With r2SCAN, we obtain for tetragonal Ba2Lu2O5 in P4/mmm, No. 123 a hole mass (harmonic mean over directions) of 1.604 m_e, a shear modulus (Hill average) of 31.68 GPa, a Young's modulus (Hill average) of 86.38 GPa, an elastic constant C11 of 155.3 GPa and an elastic constant C12 of 145.0 GPa.
Experiment gives PdHg (P4/mmm) a = 3.026, c = 3.702 Å (X-ray diffraction) and a density of 14.88 g/cm³ (potarite). Calculations on potarite (PdHg) in P4/mmm with r2SCAN yield a lattice constant a of 3.056 Å, a lattice constant c of 3.781 Å, a density of 14.44 g/cm³, a mean distance to the nearest neighbour of 2.871 Å, a shortest distance from Hg to its first shell of neighbours of 2.871 Å and a longest distance from Hg to its first shell of neighbours of 3.056 Å.
Calculations on cubic Mn3Ga in Pm-3m, No. 221 with LDA yield an energy of formation of 0.07 eV per atom.
With LDA, we obtain for RuCo4Ni3 in Pmmm (remark: doubtful: it includes the strain energy of another functional's geometry) an energy of formation of 0.09 eV per atom.
With r2SCAN, we obtain for Cs2BaZn2Te4 in C2/m a volume of 40.0 Å³ per atom.
With AM05, we obtain for rhombohedral RuCo3GeSi3 in R3, No. 146 (remark: doubtful: the smearing may have much effect on the result) a net moment of 0.00 μB per atom.
Calculations on tetragonal LaCoSi in P4/nmm, No. 129 with MACE-MPA-0 (machine-learned potential) yield a volume of 19.8 Å³ per atom.
With SevenNet-0 (machine-learned potential), we obtain for orthorhombic CuC2N3 in Pnma, No. 62 (ε_biax = +1% in the (001) plane) (remark: doubtful: it relaxed to a cell whose proportions differ from the given one's by over 8%) a mean in-plane stress, positive in tension of 0.599 GPa.